DFT results

orthorhombic MgPb$_{2}$SSe$_{2}$ (Imm2)
functional: DFT (LDA)
m$_{h}$* (harmonic average over directions): 0.213 m0

monoclinic vanadium tin iodide VSn$_{2}$I$_{6}$ (C2/m)
functional: DFT (LDA)
effective mass of electrons: 1.18 m0

rhombohedral ordered MgS$_{0.5}$Se$_{0.5}$ (R$\bar{3}$m), at 10 gigapascals
functional: mBEEF
cell volume per atom: 16.9 Å3/atom

rhombohedral ordered In$_{0.75}$Ga$_{0.25}$Se$_{0.5}$S$_{0.5}$ (R3m), -1% biaxial strain parallel to (0001)
functional: r2SCAN+D3(BJ)
length of lattice vector a: 3.837 Å
cell length c: 49.53 Å
volumetric mass density: 5.019 g/cm³
mean nearest-neighbour distance: 2.528 Å
minimum first-shell distance around S: 2.514 Å
longest S bond length in the first coordination shell: 2.516 Å

Sn2S3Se (P-1), -0.8% biaxial strain in the (100) plane
functional: PBE0
computed E$_{g}$ (direct): 2.349 eV

La2FeZnO6 (R-3), at 5 GPa
functional: CHGNet 0.3.0 (machine-learned potential)
lowest ω$_{opt}$(Γ) (< 0 if imaginary): 22.74 cm⁻¹

trigonal InS$_{3}$Si (P$\bar{3}$1m)
functional: SOGGA
remark: doubtful: it includes the strain energy of another functional's geometry
ΔH$_{f}$: -0.61 eV/atom

SrSnO3 (R-3)
functional: DFT (r2SCAN)
lowest ω$_{opt}$(Γ) (< 0 if imaginary): 133.8 cm⁻¹
isotropic average of the lattice thermal conductivity tensor at room temperature: 7.064 W m-1 K-1
phonon thermal conductivity perpendicular to the c-axis at room temperature: 7.651 W m-1 K-1
κ$_{L}$ along the c axis at room temperature: 5.891 W m-1 K-1
average κ$_{L}$ at room temperature (isotopically pure): 7.101 W m-1 K-1
measured: SrSnO3 (Pnma): thermal conductivity 4.5 W/(m K) (polycrystal, 295 K)

hexagonal copper silicide Cu$_{5}$Si (P$\bar{6}$2m), -1% [11$\bar{2}$0] uniaxial strain
functional: hybrid DFT (HSE06)
computed bandgap energy: 0.00 eV

Fr2NbSeI5 (I4mm)
functional: DFT (r2SCAN)
remark: doubtful
static dielectric constant: 8.1

hexagonal BCaMg$_{2}$N$_{3}$ (P6$_{3}$/mmc), -1.5% biaxial strain parallel to (0001)
functional: SOGGA
lowest ω$_{opt}$(Γ) (< 0 if imaginary): 44.95 cm⁻¹

orthorhombic barium aluminum indium oxide Ba$_{2}$AlInO$_{5}$ (Fmm2)
functional: DFT-PBEsol
m$_{h}$* (harmonic average over directions): 2.281 m0
frequency of the highest optical mode at Γ in the computed cell: 791.2 cm⁻¹

monoclinic O$_{8}$PbSiSn$_{2}$ (C2/m)
functional: DFT-PBEsol
polycrystalline shear wave velocity: 3.534 km s⁻¹
Debye temperature from elastic constants: 522.3 K

GeSc2STe3 (R3m), -1% biaxial strain in the (0001) plane
functional: r2SCAN+rVV10
lowest ω$_{opt}$(Γ) (< 0 if imaginary): 35.67 cm⁻¹

monoclinic CGe$_{4}$Si$_{3}$ (Pm)
functional: MS-B86bl
computed bandgap energy: 0.00 eV

tetragonal Cu-Co-Pt-Ni compound Cu$_{2}$Co$_{2}$PtNi (P4/mmm)
functional: hybrid DFT (HSE06)
computed bandgap energy: 0.00 eV

CaPdRuGe2 (I-4m2)
functional: hybrid DFT (HSE06)
density of states within about 0.4 eV of the Fermi energy: 0.267 states/eV per atom

tetragonal ordered Ba$_{0.5}$Sr$_{0.5}$In$_{0.25}$Ga$_{0.75}$Al (I4mm)
functional: PET-OMat-S (machine-learned potential)
cell volume per atom: 28.1 Å3/atom

orthorhombic F$_{2}$HNa$_{3}$ (Immm), -1.6% [001] uniaxial strain
functional: SevenNet-0 (machine-learned potential)
strain energy: 0.623 meV atom⁻¹
tension-positive uniaxial stress: -0.952 GPa

ZrPd2 (I4/mmm), on the lattice of TiPd2
functional: DFT (LDA)
remark: doubtful
average Fermi velocity: 3.936 10⁵ m/s

monoclinic Pb$_{3}$S$_{3}$SeSn (Cm)
functional: DFT-PBEsol
ΔH$_{f}$: -0.53 eV/atom

rhombohedral CSnTi$_{2}$ (R$\bar{3}$m)
functional: r2SCAN+SOC
computed bandgap energy: 0.00 eV

ScPt2In (P4/mmm)
functional: MS-PBEl
ΔH$_{f}$: -0.91 eV/atom

rhombohedral AlAsPSc (R3m), -0.5% biaxial strain parallel to (11$\bar{2}$0)
functional: r2SCAN+D3(BJ)-ATM
cell volume per atom: 24.0 Å3/atom

cubic Li-Zr-Pt-Ga compound LiZrPtGa (F$\bar{4}$3m)
functional: PET-OMat-S (machine-learned potential)
cell volume per atom: 16.0 Å3/atom

rhombohedral HfNa$_{2}$O$_{6}$Te (R$\bar{3}$)
functional: MACE-MPA-0 (machine-learned potential)
Hill shear modulus: 67.67 GPa
aggregate Young's modulus Y (VRH): 172.2 GPa
elastic modulus C$_{11}$: 243.4 GPa
elastic modulus C$_{12}$: 70.81 GPa
elastic modulus C$_{13}$: 74.59 GPa
elastic modulus C$_{33}$: 207.8 GPa

monoclinic C$_{3}$Cd$_{2}$N$_{6}$Zn (C2/m), at 16 gigapascals
functional: hybrid DFT (HSE06)
computed E$_{g}$ (direct): 4.044 eV

L12 PdCu3 (Pm-3m)
functional: DFT (r2SCAN)
remark: without LO-TO splitting
ω$_{max}$(Γ): 243 cm⁻¹

GaAl2B2N5 (Cm)
functional: r2SCAN+D3(BJ)-ATM
computed E$_{g}$ (direct): 3.608 eV

tetragonal silver copper iodide AgCu$_{2}$I$_{4}$ (P$\bar{4}$2m)
functional: DFT (r2SCAN)
density of states within about 0.2 eV of the Fermi energy: 0.779 states/eV per atom

trigonal PtS$_{6}$Se$_{2}$Sn$_{3}$ (P3m1), -1.2% [11$\bar{2}$0] uniaxial strain
functional: HSE12
computed E$_{g}$ (direct): 2.452 eV

2H-S$_{2}$Sn (P$\bar{3}$m1)
functional: PET-OMat-S+D3(BJ) (machine-learned potential)
cell volume per atom: 22.6 Å3/atom